MEAM (force field) run on Ni8Co4Fe (space group C2/m) finished: volume per atom = 11.1 Å³/atom
DFT-HSE06 run on ordered VS0.5Se1.5 (space group Pmn2_1), +1.5% biaxial strain in the (001) plane (remark: doubtful: the run may have ended in a false, metastable or unconverged electronic or spin state) finished: highest spin moment of any atom = 1.494 μ_B
DD-RSH-CAM run on C7H8N4Te (space group P2_1) finished: calculated bandgap energy = 3.49 eV
DFT-r2SCAN run on Mn2N (space group Pnnm) finished: N(E) within ~0.2 eV of EF = 0.396 states/eV per atom, spin polarisation of the electronic states near the Fermi level = 14.38 %, highest spin moment of any atom = 2.660 μ_B [experimental value: Mn2N (orthorhombic, Pbcn): ordered moment 1.6 μB (for Mn, 120 K)]
HSE06+D3(BJ) run on Pt2NbSSe5 (space group P3m1), at 2 GPa finished: calculated bandgap energy = 0.00 eV
DFT-HSE06 run on CoPtO2 (space group R-3m), -2% uniaxial strain along [1-100] finished: volume per atom = 10.1 Å³/atom
DFT-PBEsol run on In2NbZr3C2 (space group P3m1) finished: volume per atom = 17.2 Å³/atom
DFT-HSE06 run on PbCs2F2Cl4 (space group I4/mmm) finished: calculated bandgap energy = 3.33 eV
PET-OMat-S (machine-learned potential) run on Pd2IrLa3Mg3 (space group P-62m) finished: ΔEf = -0.64 eV/atom
r2SCAN+D3(BJ) run on C17H22B10 (space group P-1), at 6 GPa finished: a = 6.261 Å, unit-cell edge length b = 11.08 Å, lattice parameter c = 11.42 Å, calculated density = 1.562 g/cc, average nearest-neighbor distance = 1.158 Å, shortest H–X distance (X in the first shell) = 1.070 Å [experimental value: C17H22B10 (P-1): a = 6.971, b = 11.76, c = 12.98 Å (single crystal, 293 K, single-crystal X-ray diffraction, on the paper's own axes)]
PET-OMat-S (machine-learned potential) run on TaW2TiC4 (space group P2/m) finished: isotropic shear modulus μ (Hill approximation) = 176.8 GPa, E_VRH = 446.9 GPa, Poisson's ratio from the Hill-averaged bulk and shear moduli = 0.264, polycrystalline longitudinal sound velocity = 6.605 km s⁻¹, polycrystalline transverse sound velocity = 3.743 km s⁻¹, Debye temperature (elastic) = 564.1 K
PET-OMat-S (machine-learned potential) run on Tl2Fe3Ti (space group P4/mmm) (remark: without LO-TO splitting) finished: highest optical phonon frequency at Γ = 235 cm^-1
DFT (LDA) run on ordered MgS0.25Se0.75 (space group Pmn2_1) finished: volume per atom = 25.1 Å³/atom
DFT-PBEsol run on Fe2YGe2 (space group I4/mmm) (remark: doubtful: it relaxed to a cell whose proportions differ from the given one's by over 8%) finished: net spin moment = 0.24 μB per atom
BEEF-vdW run on Ta2Ru3CrN6 (space group C2/m) finished: volume per atom = 10.2 Å³/atom
DFT (LDA) run on PbO (space group Fm-3m), on the lattice of BaO finished: polycrystalline longitudinal sound velocity = 2.861 km s⁻¹, polycrystalline transverse sound velocity = 1.645 km s⁻¹, Debye temperature (elastic) = 199.6 K